Na2OsO5 in Cc, no. 9 by DFT-r2SCAN -> cell volume per atom 14.0 A^3/atom
MoCo3Ga2 in P4/mmm, no. 123 by DFT-r2SCAN -> cell volume per atom 12.2 A^3/atom
Ba2FeScO5 in Cmc2_1, no. 36 by r²SCAN+U -> cell volume per atom 15.6 A^3/atom
Na3RhPu3S8 in R-3m, no. 166 by DFT-r2SCAN -> cell volume per atom 23.6 A^3/atom
Rb2MgBrCl3 in Immm, no. 71 by r²SCAN+rVV10 -> cell volume per atom 29.9 A^3/atom
MgAsSe3 in R-3, no. 148 by r²SCAN+rVV10 -> cell volume per atom 24.8 A^3/atom
Ca4Ce3PuN8 in R-3m, no. 166 by DFT-r2SCAN -> cell volume per atom 15.6 A^3/atom
NaSc2UO6 in R3 by r²SCAN+U -> cell volume per atom 13.0 A^3/atom
Ba8Rh3Se in R-3m, no. 166 by r²SCAN+rVV10 -> cell volume per atom 43.5 A^3/atom
In3S4 in R-3m, no. 166 by r²SCAN+rVV10 -> cell volume per atom 22.2 A^3/atom; vs measured: In3S4 (Fd-3m): volume 22.02 Å³/atom (diffraction)
C8H10O4 in P21/c by r²SCAN+rVV10 -> cell volume per atom 8.5 A^3/atom; vs measured: volume 9.38 Å³/atom (293 K, diffraction)
Ni6CuZn3 in P2_1/m, no. 11 by DFT-r2SCAN -> cell volume per atom 11.2 A^3/atom
Cu[B(OH)4]Cl in P4/n by r²SCAN+U -> cell volume per atom 9.7 A^3/atom; vs measured: volume 9.67 Å³/atom (diffraction)
LaCoRu in Imma, no. 74 by DFT-r2SCAN -> cell volume per atom 18.2 A^3/atom
La8MgNi2Al in Imm2, no. 44 by DFT-r2SCAN -> cell volume per atom 29.5 A^3/atom
Ba3HfNb4O15 in P4bm, no. 100 by DFT-r2SCAN -> cell volume per atom 14.1 A^3/atom
SrAgAuSn2 in I-4m2, no. 119 by DFT-r2SCAN -> cell volume per atom 25.5 A^3/atom
V12NiPt3 in Pmmm, no. 47 by DFT-r2SCAN -> cell volume per atom 13.5 A^3/atom
EuHgBr2 in R-3m, no. 166 by r²SCAN+rVV10 -> cell volume per atom 37.2 A^3/atom
NiCu8Au2 in C2/m, no. 12 by DFT-r2SCAN -> cell volume per atom 12.5 A^3/atom
Li2ZnFe(PO4)2 in P2_1/m, no. 11 by r²SCAN+U -> cell volume per atom 10.2 A^3/atom
YCu2Sb2O4S2 in I4/mmm, no. 139 by r²SCAN+rVV10 -> cell volume per atom 14.9 A^3/atom
Fe3Ni6Ga in P2_1/m, no. 11 by DFT-r2SCAN -> cell volume per atom 11.2 A^3/atom
Hf3Ni2Si4 in C2/m, no. 12 by DFT-r2SCAN -> cell volume per atom 14.9 A^3/atom